First-principles data

According to SevenNet-0 (machine-learned potential), As₂Br₂MnV (Pm, no. 6) (pressurized to 0.5 GPa) (remark: doubtful: it relaxed to a cell whose proportions differ from the given one's by over 8%) has an atomic volume of 20.2 Å^3/atom.

According to GGA-PBE, Mo₂N₃Ta (P3̄m1, no. 164) (pressurized to 9 GPa) has an atomic volume of 10.1 Å^3/atom.

At the PBE+D3(BJ) level, tetragonal barium tetrafluorostannate (uniaxial strain ε = +3% along [110]) shows an atomic volume of 17.6 Å^3/atom.

According to PET-OMAD-S+D3(BJ) (machine-learned potential), Pb2ZrTiO6 (P4mm) (+1.6% biaxial strain in the (001) plane) has an atomic volume of 13.2 Å^3/atom.

According to PBE+D3(BJ), CuSn₂ (I4/mmm, no. 139) has an atomic volume of 21.6 Å^3/atom.

According to PBEsol+D3(BJ), zinc-blende CdSe (F-43m) (at 8 GPa) has an atomic volume of 24.4 Å^3/atom. In experiments on CdSe (P63mc) at ambient pressure, the volume is 28.05 Å³/atom (diffraction).

At the r2SCAN+rVV10 level, pyrite-type palladium diselenide (initially orthorhombic Pbca) shows an atomic volume of 19.9 Å^3/atom. As measured, PdSe2 (Pbca) has a volume of 21.20 Å³/atom (diffraction).

According to LAK, Bi₂Mg₂Sr (P3̄m1, no. 164) (uniaxial strain ε = +2.4% along [112̄0]) has an atomic volume of 34.0 Å^3/atom.

At the GFN1-xTB (tight binding) level, GeSi9 (R3m) shows an atomic volume of 22.2 Å^3/atom.

At the GGA-PBE level, AgNaO (P4/nmm, no. 129) shows an atomic volume of 15.5 Å^3/atom. In experiments on AgNaO (I-4m2), the volume is 17.37 Å³/atom (diffraction).

At the GGA-PBE level, CuNiP (P6̄2m, no. 189) shows an atomic volume of 11.9 Å^3/atom.

At the MACE-MPA-0 (machine-learned potential) level, In₂LiPt (Fm3̄m, no. 225) shows an atomic volume of 18.1 Å^3/atom.

According to r²SCAN, NiAs-type aluminum phosphide has an atomic volume of 16.0 Å^3/atom.

At the MACE-MPA-0+D3(BJ) (machine-learned potential) level, MoSe₆W (Pmma, no. 51) shows an atomic volume of 32.6 Å^3/atom.

At the PET-OMat-S (machine-learned potential) level, Cl₁₂Cs₄GeHf (R3̄m, no. 166) shows an atomic volume of 33.7 Å^3/atom.

According to PET-OMat-S (machine-learned potential), Cl₃Cs₂I₃Si (R3m, no. 160) has an atomic volume of 41.0 Å^3/atom.